crystal & space group & case & functional & remark & result & experimental value \\
\hline
plutonium disilicide & Cmmm & - & PBEsol+SOC & - & electronic density of states near the Fermi level (within about 0.4 eV) 1.426 states/eV per atom; maximum spin magnetic moment on a single atom 4.394 μ_B; largest magnitude of the atomic orbital moment μ$_L$ 2.192 μ_B & - \\
magnesium orthogermanate & Fd-3m & under 10 GPa pressure & WC & - & electron effective mass m* 0.33 m_0 & - \\
VW3C2N2 & P3m1 & - & RPA@PBEsol & doubtful: it includes the strain energy of another functional's geometry & E$_f$ -0.31 eV/atom & - \\
Zn3S2Te & P63mc & - & CAM-B3LYP & - & computed VBM–CBM gap 3.76 eV & - \\
Sn$_3$SiO$_8$ & I-42m & - & DFT-PBEsol & - & mean atomic volume 10.6 A^3/atom & - \\
Ga2Al4P3Sb3 & Pmm2 & - & MS2 & - & computed direct gap E$_g$,dir 0.836 eV & - \\
silica & Cc & - & Tersoff (force field) & - & mean atomic volume 15.8 A^3/atom & volume = 14.65 Å³/atom (diffraction) \\
Mo$_3$Sr$_2$O$_8$ & C2/m & at the lattice parameters of Sr$_2$Ti$_3$O$_8$ & DFT-PBEsol & doubtful: a control may not isolate what it is meant to, or may not be quite as described & reflectance R at λ = 589 nm 8.581 %; refractive index at 589 nm 1.724; imaginary part of the refractive index at 589 nm 0.350; refractive index at 193 nm 2.213; imaginary part of the refractive index at 193 nm 0.929 & - \\
WMo & Cmm2 & - & TPSS & - & electronic density of states near the Fermi level (within about 0.2 eV) 0.551 states/eV per atom & - \\
rutile tin dioxide & - & -3% equibiaxial strain in (100) & DFT-HSE06 & - & electron effective mass m* 0.25 m_0 & unstrained SnO2 (rutile, P42/mnm): electron mass = 0.24 m_e \\
C$_2$Br$_4$ & P2$_1$/c & under 2 GPa pressure & HSE06+D3 & - & computed VBM–CBM gap 4.42 eV & - \\
NbB$_{12}$ & Fm-3m & - & DFT-PBEsol & - & electronic density of states near the Fermi level (within about 0.4 eV) 0.143 states/eV per atom; arithmetic mean of the Voigt and Reuss shear moduli 176.4 GPa; Young's modulus E in the Hill approximation 426.8 GPa; elastic stiffness coefficient c$_{11}$ 389.3 GPa; elastic stiffness coefficient c$_{12}$ 172.7 GPa; elastic stiffness coefficient c$_{44}$ 244.7 GPa & - \\
BaMg2AgSi & I4mm & +3% biaxial strain in the (001) plane, other dimensions held & DFT-r2SCAN & - & ⟨d$_{NN}$⟩ 2.914 Å; distance from magnesium to the closest atom in its first coordination shell 2.820 Å; maximum first-shell Mg–neighbour separation r$_{max}$ 2.953 Å & - \\
SrCaCu2As2 & P-3m1 & -1.5% uniaxial strain along [0001] & DFT-HSE06 & - & computed direct gap E$_g$,dir 1.150 eV & - \\
AuRuSc$_2$ & Fm-3m & - & PET-MAD-S 1.6 (machine-learned potential) & - & mean atomic volume 17.5 A^3/atom & - \\
HfTi5C4 & P3m1 & - & MACE-MPA-0 (machine-learned potential) & - & mean atomic volume 13.0 A^3/atom & - \\